{"formula": "Li2ZnSnS4", "sg": "Pc", "xc": "hybrid DFT (HSE06)", "computed maximum gap around the Fermi energy [eV]": 3.416, "computed energy gap between occupied and unoccupied states [eV]": 3.416, "observed": "band gap = 2.87 eV (powder, diffuse reflectance)"}